Task: estimate the MACE-MPA-0 (machine-learned potential) result for HfTi$_{2}$VSi$_{4}$ [#25].
Answer: volume 15.2 Å³/atom

Q: What does DFT (PBEsol) give for Nb [Im-3m]?
A: The volume is 17.4 Å³/atom.
Experimentally, it has a volume of 18.07 Å³/atom (diffraction).

Q: What does rev-vdW-DF2 give for B$_{2}$NAs [#187]?
A: The volume is 13.4 Å³/atom.

Q: What does DFT-LDA give for B11 ZrAg?
A: The volume is 18.7 Å³/atom.
Experiment gives it a volume of 19.85 Å³/atom (diffraction).